monoclinic MnPd₄In (space group No. 12) was studied in r2SCAN + spin-orbit coupling, where its orbital moments (spins along [1 0 0.38], Mn) equals 0.015 μB and its orbital moments (spins along b, Mn) equals 0.015 μB. A pair made of a vacancy on the O sublattice and a vacancy on the O sublattice in theta-aluminum oxide was studied in r²SCAN (remark: v_O–v_O(+4) is lower with its parts further apart; v_O–v_O(+4) may not be converged; v_O–v_O(+3) is lower with its parts further apart), where its metastable transition level above valence band (+4/+3) equals 1.91 eV. Within r²SCAN, Ir-193 Mossbauer data on triclinic Ta₂Ni₉Ir (space group No. 2) is found to have a quadrupole splitting (Ir) of 2.06 mm/s, a field gradient Vzz (Ir) of 13.3 ×10²¹ V/m² and a field gradient's asymmetry (Ir) of 0.20. Within r2SCAN + spin-orbit coupling, cubic TaFeIrGa (space group No. 216) is found to have an orbital moments (spins along c, Fe) of 0.055 μB, an orbital moments (spins along c, Ir) of 0.030 μB, an orbital moments (spins along a, Fe) of 0.041 μB and an orbital moments (spins along a, Ir) of 0.009 μB. Within r²SCAN, trigonal AgAuNb₂Se₄ (space group No. 164) is found to have a field gradient Vzz (Au) of -35.6 ×10²¹ V/m², a field gradient's asymmetry (Au) of 0.00, a quadrupole coupling size (Au) of 470 MHz and a highest NQR line (Au) of 235 MHz. A F substitutional on O in wurtzite zinc oxide (space group No. 186) was studied in HSE (remark: further charges may be stable), where its transition level above valence band (+1/0) equals 2.49 eV. Within r²SCAN, CrNi5 (space group Amm2) is found to have a resistivity times mean free path along worst axis of 13.7 ×10⁻¹⁶ Ω m² and a spin polarisation of current of 6 %. A Nb substitutional on W in monoclinic LiGaW₂O₈ (space group No. 13) (in the growth limit that most favours this defect) was studied in r2SCAN with HSE06 band edges, where its formation energy with Fermi level at valence band top (charge 0) equals 2.12 eV and its formation energy with Fermi level at valence band top (charge -1) equals 3.19 eV. Ir-193 Mossbauer data on tetragonal Ti₃MnIr₄ (space group No. 123) was studied in r²SCAN, where its quadrupole splitting (Ir) equals -1.51 mm/s, its field gradient Vzz (Ir) equals -8.64 ×10²¹ V/m² and its field gradient's asymmetry (Ir) equals 0.94. C13H11N (space group Pc) was studied in r2SCAN+rVV10 shifted to the HSE06 gap, where its Abbe number equals 7.9. Within r2SCAN with HSE06 band edges, interstitial O in Ba3Ti2O7 (space group Fmm2) (remark: further charges may be stable) is found to have a zero phonon line (electron capture at charge -1) of 1.95 eV. Within r²SCAN, tetragonal Sr₂GaNbO₆ (space group No. 87) (at a temperature of 300 K) is found to have a lattice thermal conductivity of 3.4 W/(m K), an isotopically pure lattice thermal conductivity of 3.4 W/(m K), a lattice thermal conductivity in 100 nm grains of 3.2 W/(m K), a lattice thermal diffusivity of 1.2 mm²/s and a heat capacity weighted anharmonic linewidth percent of frequency of 4.3. Within r2SCAN + spin-orbit coupling, tetragonal Ti₂MnGe₂ (space group No. 127) is found to have an orbital moments (spins along c, Ti) of -0.017 μB, an orbital moments (spins along c, Mn) of 0.014 μB, an orbital moments (spins along a, Ti) of -0.012 μB and an orbital moments (spins along a, Mn) of 0.013 μB. Within r²SCAN, Ca6Au2N (space group P21/c) is found to have a field gradient Vzz (Au) of 13.2 ×10²¹ V/m², a field gradient's asymmetry (Au) of 0.24, a quadrupole coupling size (Au) of 175 MHz and a highest NQR line (Au) of 88.4 MHz. Within r2SCAN+rVV10 with HSE06 band edges, I-42m Cu2CdGeTe4(110) on Pn-3m Cu2O(110) (remark: this method missed its lab check) is found to have a valence offset (film less substrate) of 0.59 eV. tetragonal Sc₂VO₄(AsO₄) (space group No. 119) was studied in r²SCAN, where its rms displacement at 298 K (Sc, c) equals 0.069 Å, its rms displacement at 298 K (Sc, perpendicular to c) equals 0.070 Å, its rms displacement at 298 K (V, c) equals 0.053 Å, its rms displacement at 298 K (V, perpendicular to c) equals 0.064 Å, its rms displacement at 298 K (As, c) equals 0.054 Å and its rms displacement at 298 K (As, perpendicular to c) equals 0.066 Å. Within r2SCAN + spin-orbit coupling, trigonal KPbMoF₆ (space group No. 163) is found to have an orbital moments (spins along c, Mo) of -0.083 μB and an orbital moments (spins along [1 −1 0], Mo) of -0.073 μB. 1L BiOBr contacted by VS₂ was studied in r2SCAN+rVV10 with HSE06 band edges (remark: this method failed a lab check: a barrier's change between two contacts, against spectra), where its electron barrier equals 0.726 eV. Within HSE, a Nb substitutional on Hf in 1T-hafnium diselenide is found to have a zero phonon line (electron capture at charge +1) of 0.77 eV, a relaxation energy (electron capture at charge +1) of 0.31 eV, a mean phonon energy (electron capture at charge +1) of 21 meV, a lower bound on the Huang Rhys factor (electron capture at charge +1) of 14.5, a classical barrier to nonradiative capture (electron capture at charge +1) of 0.17 eV and an emission peak if radiative (electron capture at charge +1) of 0.46 eV. Within r2SCAN+rVV10, Sb-121 Mossbauer data on orthorhombic La₃SbN (space group No. 65) is found to have a quadrupole coupling (Sb) of 1.25 mm/s, a field gradient Vzz (Sb) of -2.84 ×10²¹ V/m² and a field gradient's asymmetry (Sb) of 0.73. Zr6Co5Ru (space group Cmmm) was studied in r2SCAN + spin-orbit coupling, where its magnetic anisotropy constant equals 0.014 MJ/m³ and its magnetic anisotropy energy equals 0.0035 meV per magnetic atom. Within r²SCAN, tetragonal Na₄HgTl₃ (space group No. 115) is found to have a field gradient Vzz (Hg) of -3.47 ×10²¹ V/m², a field gradient's asymmetry (Hg) of 0.00, a quadrupole coupling size (Hg) of 32.5 MHz and a highest NQR line (Hg) of 16.3 MHz. Within r²SCAN, rhombohedral Na₃VO₄·3H₂O (space group No. 146) is found to have a rms displacement at 298 K (H, c) of 0.150 Å and a rms displacement at 298 K (H, perpendicular to c) of 0.158 Å. Within r2SCAN+rVV10, Au-197 Mossbauer data on orthorhombic CsAu₂PSe₄ (space group No. 23) is found to have a quadrupole splitting (Au) of -4.54 mm/s, a field gradient Vzz (Au) of -42.2 ×10²¹ V/m² and a field gradient's asymmetry (Au) of 0.29. orthorhombic CrFeB₂ (space group No. 38) was studied in r2SCAN + spin-orbit coupling, where its magnetic anisotropy constant equals 0.095 MJ/m³, its magnetic anisotropy energy equals 0.0097 meV per magnetic atom, its magnetic anisotropy field equals 0.24 T, its magnetic hardness parameter equals 0.35 and its bound on the energy product equals 144 kJ/m³. the NbAs(001)/NbPd₃(001) interface was studied in r2SCAN+rVV10 (remark: the work of separation and contact potential missed their lab checks), where its work of separation equals 2.93 J/m² and its contact potential equals -0.35 eV. Within r2SCAN + spin-orbit coupling, hexagonal MoTe₂ (molybdenum ditelluride) (space group No. 187) (remark: The undoped crystal's own electrons and holes change the coefficient by 10 μV/K or more up to 10¹⁹ per cm³ at 900 K, and the second set's often at heavier doping and lower temperature too. Those values hang on the gap, and on giving electrons and holes the same relaxation time. r2SCAN usually makes a gap too narrow. HSE06 gives these bands a gap of 1.17 eV) is found to have a undoped Seebeck coefficient with scattering by density of states (900 K) of 57 μV/K. trigonal PdPtBi₂ (space group No. 164) was studied in r²SCAN, where its field gradient Vzz (Pt) equals -9.06 ×10²¹ V/m² and its field gradient's asymmetry (Pt) equals 0.00. Within r²SCAN, rhombohedral Sc₄Ni₂PtAu (space group No. 166) is found to have a field gradient Vzz (Au) of -1.46 ×10²¹ V/m², a field gradient's asymmetry (Au) of 0.00, a quadrupole coupling size (Au) of 19.3 MHz and a highest NQR line (Au) of 9.67 MHz. In experiments on EuCuBi (P63/mmc), the Curie-Weiss temperature is -11 K (for Eu, in the basal plane, from a Curie–Weiss fit, on a single crystal). hexagonal EuCuBi (space group No. 194) was studied in r2SCAN+U, where its Curie Weiss temperature equals -22 K. tetragonal SrMg₂PtSi (space group No. 107) was studied in r²SCAN, where its field gradient Vzz (Pt) equals -20.2 ×10²¹ V/m², its field gradient's asymmetry (Pt) equals 0.00 and its field gradient Vzz (Si) equals 0.85 ×10²¹ V/m². Within r²SCAN, the 197Au Mössbauer spectrum of Mg4PtAu (space group R-3m) is found to have a quadrupole splitting (Au) of 0.10 mm/s, a field gradient Vzz (Au) of 0.95 ×10²¹ V/m² and a field gradient's asymmetry (Au) of 0.00.